## rhombohedral Ge5SSe3Te in R3m, +1% biaxial strain in the (0001) plane
HSEsol results
computed direct gap Eg,dir: 0.639 eV

## trigonal MgZn2F6 in P-31m
DD-RSH-CAM results
computed direct gap Eg,dir: 12.09 eV

## tetragonal Cu2InGaTe4 in I-42m
r²SCAN0 results
computed direct gap Eg,dir: 1.588 eV
measured: Cu2InGaTe4 (alloy, I-42d): band gap = 1.27 eV (film, optical absorption)

## tetragonal CdSc2Se4 in P-42m
r²SCAN+D3(BJ) results
computed direct gap Eg,dir: 2.330 eV

## triclinic AlInGa2S4Se2 in P1, +2.4% uniaxial strain along [010]
DD-RSH-CAM results
computed direct gap Eg,dir: 2.241 eV

## KHS in I4mm
SCAN results
computed direct gap Eg,dir: 3.353 eV

## rhombohedral LiAlSe2 in R-3m
AM05 results
computed direct gap Eg,dir: 2.050 eV
measured: LiAlSe2 (Pna21): band gap = 3.6 eV (powder, optical band gap)

## tetragonal ordered Ga0.6Al0.4As in I-4m2, on the lattice of Ga3Al2P5
DSH results
computed direct gap Eg,dir: 2.082 eV
measured: Ga0.6Al0.4As (alloy, F-43m): band gap = 1.92 eV (film, 296 K, band-edge photoluminescence peak energy, composition by AES)

## monoclinic CdBiO2Cl in P21/m
HSE06 results
computed direct gap Eg,dir: 4.283 eV

## HgZnSSe in Pmm2
evGW0@r²SCAN results
computed direct gap Eg,dir: 0.949 eV

## monoclinic AlIn3S2Se4 in Cm, on the lattice of AlGa3S2Se4
HSE06 results
computed direct gap Eg,dir: 2.261 eV

## monoclinic Mg8SeSTe6 in Pm, +2% uniaxial strain along [010], other dimensions held
r²SCAN+D3(BJ) results
computed direct gap Eg,dir: 3.071 eV

## LiRbKSb in F-43m
HSE06 results
computed direct gap Eg,dir: 0.759 eV
harmonic mean of the directional hole effective masses: 1.530 m0

## monoclinic BaSrZnB2O6 in Cm
HSE06 results
computed direct gap Eg,dir: 5.527 eV

## Cd4SSe2Te in I-42m, on the lattice of Hg4SSe2Te
HISS results
computed direct gap Eg,dir: 1.830 eV

## Ga3VO7 in R3m, +2% biaxial strain in the (11-20) plane, other dimensions held
r²SCAN+rVV10 results
computed direct gap Eg,dir: 3.685 eV